First-principles data

At the HSE level, β-V2O5 shows a calculated band gap of 2.89 eV. When V2O5 (layered bulk V2O5, Pmmn) is measured, the optical gap is 2.35 eV (optical measurement from earlier literature).
At the HSE level, cubic Zr3WN6 in Ia-3, cubic shows a calculated band gap of 1.86 eV.
According to HSE, monoclinic ordered CuGaTe0.5Se1.5 in C2, monoclinic has a calculated band gap of 1.35 eV.
At the DD-r2SCANH with spin-orbit coupling level, tetragonal ordered AgIn0.5Al0.5Te2 in I-4, tetragonal shows a calculated band gap of 1.67 eV.
At the HSE level, orthorhombic N2O in Pnma, orthorhombic shows a calculated band gap of 7.60 eV.
According to r²SCAN, hexagonal ScInS2 in P6_3/mmc, hexagonal has a calculated band gap of 0.68 eV.
According to r²SCAN, monoclinic Y2Pt5Ge3 in C2/c, monoclinic (spin-paired calculation) has a calculated band gap of 0.00 eV.
According to r²SCAN, tetragonal PbSc2O2 in I4/mmm, tetragonal has a calculated band gap of 0.00 eV.
According to r2SCAN+rVV10, tetragonal TlNiS in P4/nmm, tetragonal has a calculated band gap of 0.00 eV.
At the HSE level, trigonal In2Al4O9 in P-3c1, trigonal shows a calculated band gap of 5.13 eV.
At the r²SCAN level, orthorhombic ZrP2O7 in Pnnm, orthorhombic shows a calculated band gap of 4.88 eV.
At the HSE level, perovskite CaZrS3 shows a calculated band gap of 2.02 eV.